First-principles data

crystal  space group  method  result  experiment
Be1 Te2 Zn1  I$\bar{4}$2d, #122  r²SCAN+rVV10  volume per atom 25 Å³ per atom  -
Ge6 Lu4 Rh7  Im$\bar{3}$m, #229  DFT (r2SCAN)  volume per atom 17 Å³ per atom  volume = 16.48 Å³/atom (diffraction)
Hg1 Na14  P4$_{2}$/mnm, #136  DFT (r2SCAN)  magnetic moment 0.0 Bohr magnetons per atom  -
Cu3 Nb1 O6  Ia$\bar{3}$, #206  DFT (r2SCAN)  calculated bandgap 0.2 eV  -